DFT results

| Crystal | Symmetry | Case | expt. | Method | Remark | Result |
|---|---|---|---|---|---|---|
| orthorhombic Cu<sub>2</sub>InGaSe<sub>2</sub>S<sub>2</sub> | Fmm2 | - | - | r2SCAN+SOC | - | hole mass (harmonic mean over directions) 0.257 m_e; energy of mixing from Cu2InGaS4 and Cu2InGaSe4 in the I-42m structure 7.132 meV/atom |
| cubic Fr<sub>2</sub>NaAlF<sub>6</sub> | Fm-3m | - | - | r2SCAN+D4+SOC | - | volume 17 Å³ per atom |
| trigonal CdSe | P3<sub>1</sub>21 | - | CdSe (P63mc): volume 28.05 Å³/atom (diffraction) | r2SCAN | - | volume 26 Å³ per atom |
| LiAlTe2O8 | C2/m | - | - | PBEsol | - | computed smallest direct gap 1.409 eV |
| tetragonal Ta<sub>5</sub>V<sub>3</sub>W<sub>2</sub>Ru<sub>2</sub> | I4mm | - | - | PBEsol | - | density of states within about 0.4 eV of the Fermi level 0.662 states/eV per atom; shear modulus (Hill average) 95.68 GPa; Young's modulus (Hill average) 254.1 GPa; highest zone-centre vibration of the computed cell 282.3 cm⁻¹; energy of mixing from Ta4WRu and V4WRu in the P4/mmm structure 44.31 meV/atom; Poisson's ratio (Hill average) 0.328 |
| monoclinic BiSb<sub>3</sub>Te<sub>6</sub> | Pm | - | - | r2SCAN+D3(BJ) | - | density 6.669 g/cm³; mean distance to the nearest neighbour 3.013 Å; lattice constant a 7.470 Å; lattice constant b 4.305 Å; lattice constant c 10.67 Å; β of the conventional cell 103.5 ° |
| In2AlP2Sb | P3m1 | - | - | PBEsol | without LO-TO splitting | top optical phonon 340 cm⁻¹ |
| orthorhombic InPO<sub>4</sub> | C222<sub>1</sub> | - | InPO4 (Cmcm): volume 11.75 Å³/atom (diffraction) | SevenNet-0+D3(BJ) (machine-learned potential) | - | volume 15 Å³ per atom |
| cubic La<sub>6</sub>LuScO<sub>2</sub> | Fm-3m | - | - | PBEsol | - | volume 26 Å³ per atom |
| tetragonal TiCoAl<sub>2</sub> | P4/mmm | - | - | r2SCAN | - | energy of formation -0.5 eV per atom |
| CdAl4O7 | C2/c | - | - | HSE06 | - | energy of formation -2.8 eV per atom |
| trigonal Ga<sub>3</sub>AlAs<sub>2</sub>Sb<sub>2</sub> | P3m1 | biaxially strained by -2% in the (11-20) plane | - | optPBE-vdW | - | energy relative to the unstrained cell 7.456 meV/atom; mean in-plane stress, positive in tension -2.218 GPa |
| tetragonal InAlAsBi | P-4m2 | - | - | PBEsol | - | elastic constant C44 26.77 GPa; Poisson's ratio (Hill average) 0.305; longitudinal speed of sound in a polycrystal 3.637 km/s; transverse speed of sound in a polycrystal 1.928 km/s; elastic Debye temperature 206.8 K |
| trigonal ZrV<sub>2</sub>S<sub>3</sub>Se<sub>3</sub> | P3m1 | - | - | rVV10 | - | net moment 0.2 μB per atom |
| tetragonal TaGeSi | P4/mmm | - | - | HSE06 | doubtful: it includes the strain energy of another functional's geometry | energy of formation -0.3 eV per atom |
| GaB4As3PSb | P1 | -1.6% uniaxial strain along [100] | - | PBEsol | - | static permittivity 12 |
| MgCd4Te5 | I-4m2 | -2% biaxial strain in the (001) plane | - | PBEsol | - | lowest optical phonon at the zone centre (negative if imaginary) 27.33 cm⁻¹ |
| Sc2PSe | P4/mmm | - | - | PET-OMAD-S (machine-learned potential) | - | bulk modulus 88 GPa |
| rhombohedral CaLaNO | R3m | - | - | r2SCAN | - | lowest optical phonon at the zone centre (negative if imaginary) 118.3 cm⁻¹; mean lattice thermal conductivity at 300 K 5.030 W/(m K); lattice thermal conductivity along the c axis at 300 K 3.830 W/(m K); mean lattice thermal conductivity at 300 K with a single isotope of each element 5.042 W/(m K) |
| cubic Sc<sub>2</sub>C | Fd-3m | - | - | PBEsol | doubtful | electron-phonon coupling constant λ 0.239; electrons' mean free path at 300 K 4.266 nm |
| AlHfZn | I4mm | on the lattice of MgHfZn | - | LDA | - | density of states within about 0.2 eV of the Fermi level 0.554 states/eV per atom; mean Fermi velocity 5.025 10⁵ m/s |
| Cu4Ni2Sn3Sb3 | R32 | - | - | HSE06 | - | energy of formation -0.1 eV per atom |
| HfMo3Zr2C2N4 | Amm2 | - | - | PET-OMat-S (machine-learned potential) | - | volume 11 Å³ per atom |
| tetragonal ordered MgS<sub>0.2</sub>Se<sub>0.8</sub> | I4/mmm | - | - | r2SCAN | - | energy of formation -1.5 eV per atom |
| Ru2AlSn | P4/mmm | - | - | HSE06 | - | density of states within about 0.4 eV of the Fermi level 0.239 states/eV per atom |
| hexagonal Y<sub>3</sub>CoAl<sub>3</sub>Sn<sub>2</sub> | P-62m | - | - | MS-B86bl | - | volume 21 Å³ per atom |
| hexagonal CaZnAl | P-62m | - | - | r2SCAN+SOC | - | energy of formation -0.3 eV per atom |
| rhombohedral Y<sub>2</sub>N | R-3m | - | - | PET-MAD-S 1.6 (machine-learned potential) | without LO-TO splitting | top optical phonon 342 cm⁻¹ |
| hexagonal TiSe<sub>2</sub> | P6<sub>3</sub>mc | biaxially strained by +0.8% in the (0001) plane | - | r2SCAN+D3(BJ) | - | density of states within about 0.2 eV of the Fermi level 0.260 states/eV per atom; energy relative to the unstrained cell 1.323 meV/atom; mean in-plane stress, positive in tension 1.133 GPa |
| monoclinic Mg<sub>2</sub>CdZnO<sub>4</sub> | Cm | biaxially strained by +1% in the (001) plane | - | HSE06 | - | computed band gap 2.9 eV |
| trigonal ZrSi<sub>2</sub>O<sub>6</sub> | P-31m | - | - | PBEsol | - | static permittivity 20 |
| half-Heusler HfRhAs | - | - | - | SCAN | - | mean electron mass 0.14 electron masses |